Computed values

rubidium cadmium vanadium oxide RbCd3V3O11 (space group P21/c) / r²SCAN / volume: 14.2 Å³/atom [lab value: volume 14.22 Å³/atom (diffraction)]